DFT results

Task: estimate the r²SCAN result for Fe replacing Si (Fe(Si)) in GeSiO₄ in C222₁ (1 out of 4) (remark: doubtful: it includes the strain energy of another functional's geometry).
Answer: substitution energy 6.2 eV

Task: estimate the PBEsol result for a neutral Si monovacancy (V(Si)) (site 4 of 4) in Ge₂Si in Pm (Si-rich environment, 24 atoms per supercell) (remark: doubtful: it includes the strain energy of another functional's geometry).
Answer: formation energy 2.1 eV

Q: What does PBE give for a film, in (010) orientation, of CdHgZnTe₃ (thickness ≈ 9 Å, indexed as {100} in the underlying tetragonal cell)?
A: The ionization energy is 5.1 eV.

Task: estimate the HSE06@PBE result for the (0 1 0) facet of monoclinic HfO₂ (10.3-Å-thick slab).
Answer: theoretical band gap 3.2 eV
Experiment gives bulk HfO2 (monoclinic, P21/c) a band gap of 5.8 eV.

Q: What does LAK give for CaCd₂P₂ in P-3m1?
A: The theoretical smallest direct gap is 1.821 eV.
In experiments on it, the band gap is 1.58 eV (powder, photoluminescence).

Task: estimate the PW91 result for Cd replacing Al (Cd(Al)) (next to 8 Al and 4 Ga) in GaAl in Pm (1 out of 16) (remark: doubtful).
Answer: density of states within about 0.4 eV of the Fermi level 0.335 states/eV per atom

Task: estimate the LDA result for a neutral Al-on-Sc antisite in MgScAlO4 in R3m (28-atom cell).
Answer: theoretical widest gap near the Fermi level 3.429 eV and theoretical gap between filled and empty levels 3.429 eV

Task: estimate the vdW-DF-cx result for P replacing Si (P(Si)) (next to 3 Ge and 1 Si) in SiGe in Cc (16.7% P doping).
Answer: theoretical gap between filled and empty levels 0.000 eV

Q: What does PBE0@PBE give for the (11-20) surface of GaAlP2 in P3m1 (7.8 Å film)?
A: The electron affinity is 3.3 eV.

Task: estimate the r²SCAN result for Ir replacing Pt (Ir(Pt)) (next to 1 Al, 3 P and 4 Ti) in Ti₂Pt₂AlP in R3m (1 out of 8).
Answer: substitution energy 0.3 eV

Task: estimate the HSE06@PBE result for LaBiS3 in P3m1.
Answer: theoretical smallest direct gap 2.286 eV

Task: estimate the r2SCAN+D3(BJ) result for a nanosheet of ZrSn₃S₈ in P2/m (1L nanosheet).
Answer: electron affinity 5.8 eV

Q: What does PBEsol give for a neutral Ge antisite on the Se site (Ge(Se)) in ThGeSe in I4/mmm (30-site supercell, all Δμ = 0 relative to the elemental phases)?
A: The formation energy is 2.9 eV.

Task: estimate the PBE result for the (11-20) facet of Na₂TaNbO₆ in R-3 (11.1-Å-thick slab).
Answer: mean distance to the nearest neighbour 1.978 Å, distance between the film's outermost nuclei 10.49 Å and shortest distance between two atoms 1.794 Å

Q: What does PBEsol give for the (1 1 0) facet of Li₂AuSn in F-43m (9.1-Å-thick slab)?
A: The mean distance to the nearest neighbour is 2.683 Å, the distance between the film's outermost nuclei is 7.458 Å and the shortest distance between two atoms is 2.632 Å.

Q: What does PET-OMAD-S (machine-learned potential) give for NbNBr in P3m1 (remark: doubtful: it includes the strain energy of another functional's geometry)?
A: The formation energy is -0.8 eV per atom.

Task: estimate the PBE result for the (11-20) facet of RbScO₂ in R-3m (6.4-Å-thick slab).
Answer: ionization energy 3.6 eV

Task: estimate the r²SCAN result for In substituting for Ga in KGaF4 in I-4m2 (1 in 5).
Answer: theoretical widest gap near the Fermi level 5.640 eV and theoretical gap between filled and empty levels 5.640 eV

Task: estimate the r²SCAN result for a neutral Sc monovacancy (V(Sc)) in ScInN₂ in R-3m (28-atom simulation cell).
Answer: mean outward shift of the defect site's first shell of neighbours 0.172 Å and largest shift of a host atom 0.173 Å

Q: What does SevenNet-l3i5 (machine-learned potential) give for PdNiGeSi in Pmn2₁?
A: The volume is 14 Å³ per atom.

Q: What does SevenNet-0 (machine-learned potential) give for a neutral Nb monovacancy (V(Nb)) in Nb₂CN in Imm2 (32-site supercell, all Δμ = 0 relative to the elemental phases)?
A: The formation energy is 2.6 eV.

Task: estimate the HSE06 result for Y₂InCu₃O₆ in C2/m.
Answer: theoretical band gap 3.3 eV

Q: What does LDA give for a neutral Se monovacancy (V(Se)) in a sheet of GeSSe (biaxial strain ε_∥ = -1%, cell size 36 atoms, pure-element references)?
A: The formation energy is 0.1 eV.

Task: estimate the SevenNet-0 (machine-learned potential) result for Ba₄Zr₂SnPbO₁₂ in I4/mmm.
Answer: formation energy -2.6 eV per atom

Q: What does PBE give for Al₄Ga₈C₃ in C2?
A: The mean distance from Ga to its nearest neighbour is 2.295 Å and the mean distance from Al to its nearest neighbour is 2.242 Å.

Q: What does r²SCAN give for LiRuIn2 in Fm-3m (remark: doubtful: it includes the strain energy of another functional's geometry)?
A: The formation energy is -0.2 eV per atom.

Q: What does PBEsol give for RbKSn₂O₃ in R-3m?
A: The electron effective mass is 0.26 electron masses.

Q: What does HSE06@PBE give for a neutral S monovacancy (V(S)) in a sheet of WS₂ (36-atom simulation cell)?
A: The ionization energy is 5.9 eV.

Task: estimate the r²SCAN result for the (001) surface of MnReGe2 in P21 (14.4 Å film).
Answer: magnetic moment 0.6 μB per atom

Q: What does PBE+D3 give for the (0 0 1) facet of α-TeO₂ (7.4-Å-thick slab) (remark: doubtful: it includes the strain energy of another functional's geometry)?
A: The surface energy is 0.2 J/m².

Task: estimate the PBE result for Mo substituting for Nb in HfNbCN in R3m (1 in 7).
Answer: lattice constant a 3.187 Å, lattice constant c 15.70 Å, mean distance from the doped site to its 6 nearest neighbours 2.259 Å and change in volume per atom -0.478 %

Q: What does PBE give for HfWN₂ in P-6m2?
A: The elastic constant C13 is 146.5 GPa, the elastic constant C33 is 589.7 GPa, the elastic constant C44 is 179.0 GPa, the Poisson's ratio (Hill average) is 0.232, the longitudinal speed of sound in a polycrystal is 6.146 km/s and the transverse speed of sound in a polycrystal is 3.632 km/s.